Computed values

| formula | symmetry | case | functional | remark | result | experiment |
|---|---|---|---|---|---|---|
| Hf3WS8 | P-6m2 | - | r2SCAN+rVV10 | - | lowest zone-centre optic mode frequency (negative when imaginary) 13.33 cm^-1 | - |
| ZnSrO2 | P3121 | - | M06-SX | - | calculated VBM–CBM gap 4.11 eV | ZnSrO2 (Pnma): band gap 3.95 eV (nanostructure, optical absorption edge) |
| Ge5S3Te2 | C2/m | - | AK13 | - | calculated VBM–CBM gap 0.43 eV | - |
| Ag3PS4 | Pmn21 | biaxially strained by +1% in the (100) plane | DFT-PBEsol | - | ΔE vs. the undeformed cell 1.138 meV/atom; direction-averaged in-plane stress σ_ip (positive for tension) 0.887 GPa | - |
| La2O3 | P-3m1 | under 8 GPa pressure | DFT-r2SCAN | - | lowest zone-centre optic mode frequency (negative when imaginary) 113.1 cm^-1; average high-frequency dielectric constant 4.550; static refractive index n(0) averaged over directions 2.133; birefringence Δn (n_e − n_o) -0.016 | La2O3 (P-3m1) at ambient pressure: electronic permittivity 4 (refractive index squared), refractive index 2 |
| WTa4C2N3 | P3m1 | - | DFT-r2SCAN | - | a-axis length 2.953 Å; lattice constant c 14.37 Å; mass per unit volume 14.91 g cm⁻³; mean nearest-neighbor separation 2.205 Å | - |
| Ta5W | C2/m | - | DFT-HSE06 | - | ΔH_f -0.04 eV per atom | - |
| Nb2O5 | C2/m | +2% uniaxial deformation along [001] | DFT-HSE06 | - | calculated VBM–CBM gap 4.03 eV | Nb2O5 (phase not stated): band gap 3.4 eV (n-type) |
| Co6Ti2ScLu3 | Cm | - | MACE-MPA-0 (machine-learned potential) | - | compression modulus 100 GPa | - |
| Ga4NP2Sb | P3m1 | - | MN12-L | - | calculated VBM–CBM gap 0.00 eV | - |
| Ca4AsTe2Cl | I4/mmm | on the lattice of Ca4SbTe2Cl | BLYP | - | calculated minimum direct band gap 1.674 eV | - |
| Ag3CuTi2 | P-6m2 | - | SCAN | doubtful: it includes the strain energy of another functional's geometry | ΔH_f 0.04 eV per atom | - |